Computed values

LAK run on NiIrAs (P4/nmm, No. 129) finished: volume = 13.7 Å³ per atom
SevenNet-l3i5 (machine-learned potential) run on Al₁₀WTa (P312, No. 149), -2.4% uniaxial strain along [11-20] finished: energy relative to the unstrained cell = 2.684 meV/atom, uniaxial stress, positive in tension = -2.207 GPa
SCAN run on CaSO₄ (F-43m, No. 216), at 2 GPa finished: volume = 24.4 Å³ per atom; vs experiment: CaSO4 (Cmcm) at ambient pressure: volume = 12.72 Å³/atom (diffraction)
r²SCAN run on In₃PAs₂ (Cmc2₁, No. 36) finished: electron effective mass = 0.03 electron masses
MACE-MPA-0 (machine-learned potential) run on La2Co3 (Cmce), +2% uniaxial strain along [100] finished: energy relative to the unstrained cell = 0.782 meV/atom, uniaxial stress, positive in tension = 0.627 GPa
r²SCAN run on Ti₃Hf₃N₄O₆ (Cm, No. 8), +1.2% biaxial strain in the (001) plane finished: volume = 12.9 Å³ per atom
PBE0@PBE run on Hf₂MgO₅ (Cmcm, No. 63), -0.8% uniaxial strain along [010] finished: calculated smallest direct gap = 7.368 eV
PET-OMat-S (machine-learned potential) run on BiSb₃Te₆, isolated sheet, +2% biaxial strain in its plane finished: energy relative to the unstrained cell = 5.317 meV/atom, mean in-plane stress, positive in tension = 1.232 N/m
GGA-PBEsol run on In3AlP3As (P3m1) (remark: doubtful: the k-mesh, or the interpolation on it, may be too coarse) finished: mean electronic relative permittivity = 11.29
PET-MAD-S 1.6 (machine-learned potential) run on GeSnSeTe (P4/mmm) finished: bulk modulus = 47 GPa
SCAN run on wurtzite LiCl finished: formation energy = -2.09 eV per atom; vs experiment: LiCl (phase not stated): formation enthalpy = -97.6 kcal/mol (from solid metal and gaseous halogen)
MEAM (force field) run on Al₂Ni (P-3m1, No. 164) finished: volume = 14.1 Å³ per atom
PET-MAD-S 1.6 (machine-learned potential) run on ordered PbGe₀.₅Si₂.₅ (Cm, No. 8) finished: bulk modulus = 66 GPa
GGA-PBEsol run on Na3Ba3BiP2 (P-6) finished: hole mass (harmonic mean over directions) = 0.225 m_e
vdW-DF-C09 run on Ag₂H₆SeSO₁₀ (P1, No. 1), on the lattice of Na2H6SeSO10 (remark: doubtful) finished: hole mass (harmonic mean over directions) = 3.479 m_e
GGA-PBE run on InGaSe2 (P-6m2) finished: calculated band gap = 0.42 eV
GGA-PBE run on AlGa₂NSb₂ (I-4m2, No. 119), -2% biaxial strain in the (110) plane finished: volume = 22.5 Å³ per atom
PET-MAD-S 1.6 (machine-learned potential) run on Sn₂Mo (P6₂22, No. 180) finished: formation energy = 0.22 eV per atom
GGA-PBE run on In₄SiGe₃O₁₄ (R-3m, No. 166), -3% uniaxial strain along [1-100], other dimensions held finished: calculated smallest direct gap = 1.430 eV
rigid-ion Morse (force field) run on ordered Mg₀.₁₂₅Zn₀.₈₇₅O (Cm, No. 8), +3% uniaxial strain along [100] finished: energy relative to the unstrained cell = 3.290 meV/atom, uniaxial stress, positive in tension = 3.176 GPa
PET-OMAD-S (machine-learned potential) run on CsCl-type PdLi (Pm-3m), +2% biaxial strain in the (001) plane (remark: without LO-TO splitting) finished: highest zone-center phonon = 384 cm⁻¹
r²SCAN run on CdCl2, sheet, -1% biaxial strain in its plane finished: ionization energy = 8.33 eV
DFT-LDA run on K₂BaS₂ (P-3m1, No. 164) (remark: doubtful) finished: hole mass (harmonic mean over directions) = 2.421 m_e
Stillinger-Weber (force field) run on Cd2Zn3S3Se2 (R3m) finished: bulk modulus = 71 GPa